crystal  space group  theory  V/N [Å^3/atom]  experiment
Hf2VSnS8  P2/m  rVV10  22.0  -
Cd₂MgSTe₂  Immm, #71  r2SCAN meta-GGA  25.0  -
AgGaSe2  Pna21  HSE06 hybrid DFT  25.2  AgGaSe2 (I-42d): volume 24.42 Å³/atom (diffraction)
InPd₄Y₅  P4/mmm, #123  r2SCAN meta-GGA  22.4  -
Sc₂Te  P4/nmm, #129  r2SCAN meta-GGA  26.8  -
AlCu₃  P6₃/mmc, #194  DFT (PBEsol)  12.0  -
9R-BaGeO₃  -  HSE06 hybrid DFT  13.0  -
BaPb₃Pd  Fmm2, #42  MACE-MPA-0 (machine-learned potential)  31.0  -
CuGa₅Pd₆  P2/m, #10  DFT (PBEsol)  14.1  -
Y3NiZn2  P2/m  DFT (PBEsol)  20.6  -
PdPt₅Yb₂  I4/mmm, #139  r2SCAN meta-GGA  16.9  -
AuIn4Sb  R-3m  r2SCAN meta-GGA  27.4  -